Pt2Se3Te3Ti in #157, biaxial ε_∥ = +2.4%, (0001) plane | PBEsol+DMFT | theoretical E_gap: 0.00 eV
C3GeSi2 in #8, biaxial ε_∥ = +1.6%, (100) plane | Hartree-Fock | theoretical E_gap: 8.98 eV
Pd2Pt6In in Imm2 | HSE06 | theoretical E_gap: 0.00 eV
Al2HgPo4 in #82 | HSE06 | theoretical E_gap: 0.87 eV
C14H8Fe2N6O4S4 in P-1, at 2 GPa | DD-RSH-CAM | theoretical E_gap: 4.19 eV
Hg3Se2Te in #157, constrained to the Cd3Se2Te lattice | HSE06 | theoretical E_gap: 0.00 eV
HgSnBi2 in Pmmn | revTPSS | theoretical E_gap: 0.00 eV
LaOsAl4 in Pmma | vdW-DF | theoretical E_gap: 0.00 eV
gallium in #223 | rVV10 | theoretical E_gap: 0.00 eV; vs observed: Ga (Cmce): band gap = 0 eV (a metal, no gap)
C6H12As2O8 in #2 | rev-vdW-DF2 | theoretical E_gap: 1.95 eV
Si2CP4 in Aea2 | SCAN+rVV10 (remark: doubtful: the gap is so narrow that the bands may be crossed or inverted) | theoretical E_gap: 0.14 eV
CdF6Ni in #148, -1% uniaxial strain parallel to [0001] | r²SCAN | theoretical E_gap: 2.03 eV
D022 vanadium trialuminide, biaxial ε_∥ = -1%, (110) plane | HSEsol | theoretical E_gap: 0.00 eV
CuZnO2 in P3m1 | SOGGA | theoretical E_gap: 0.00 eV
Ca5Ni2S12Sr3 in #155, -2.4% biaxial strain parallel to (11-20), zero out-of-plane strain | r²SCAN | theoretical E_gap: 0.44 eV
IrMo4RuTaW in #25 | HSE06 | theoretical E_gap: 0.00 eV
C2H2Cl4 in #14, at 1 GPa | LDA | theoretical E_gap: 4.80 eV
W18O49 in P2/m, +0.75% biaxial strain in the (001) plane | PBEsol | theoretical E_gap: 0.00 eV
CoCu5Pt6 in #71 | r²SCAN | theoretical E_gap: 0.00 eV
w-indium nitride, biaxial ε_∥ = +1.5%, (0001) plane | PBE0 (remark: doubtful: the step to a band edge, which was taken from another method's bands, may not hold here) | theoretical E_gap: 1.10 eV; vs observed: unstrained InN (wurtzite, P63mc): band gap = 0.7 eV (298 K, approximate)
GeNiPtSi3 in #6 | HSE06 | theoretical E_gap: 0.00 eV
BIn3P4 in #44, biaxial ε_∥ = -1.2%, (001) plane | PBEsol | theoretical E_gap: 0.00 eV
cubic perovskite SrFeO3 in Pm-3m, +2% biaxial strain in the (001) plane | WC | theoretical E_gap: 0.00 eV; vs observed: SrFeO3 (Pm-3m): band gap = 0.0 eV (film, ellipsometry)
Ni8RhW2 in #12 | HSE06 | theoretical E_gap: 0.00 eV
CdCs4Ge2Zn in #12 | PBEsol+D3(BJ) | theoretical E_gap: 0.32 eV
GeNiO3 in #148, constrained to the NiTiO3 lattice | PBEsol+DMFT | theoretical E_gap: 4.14 eV
zinc chloride, sheet, in-plane strain: -0.75%, biaxial | PBEsol+U | theoretical E_gap: 5.00 eV
AlCu3Nb in #63, -1.5% uniaxial strain parallel to [001] | HSE12 | theoretical E_gap: 0.00 eV
Fe2Co2Pd4As3P in Fmm2, +2.4% shear strain between [010] and [001] | HSE06 | theoretical E_gap: 0.00 eV
Mg2Cd2S3Se in Cmm2 | SCAN+rVV10 | theoretical E_gap: 2.26 eV
AlGa2P3 in #8, +2% biaxial strain parallel to (010), zero out-of-plane strain | PBEsol | theoretical E_gap: 1.26 eV
Al2MnO6Sn in #146 | evGW0@r2SCAN | theoretical E_gap: 3.71 eV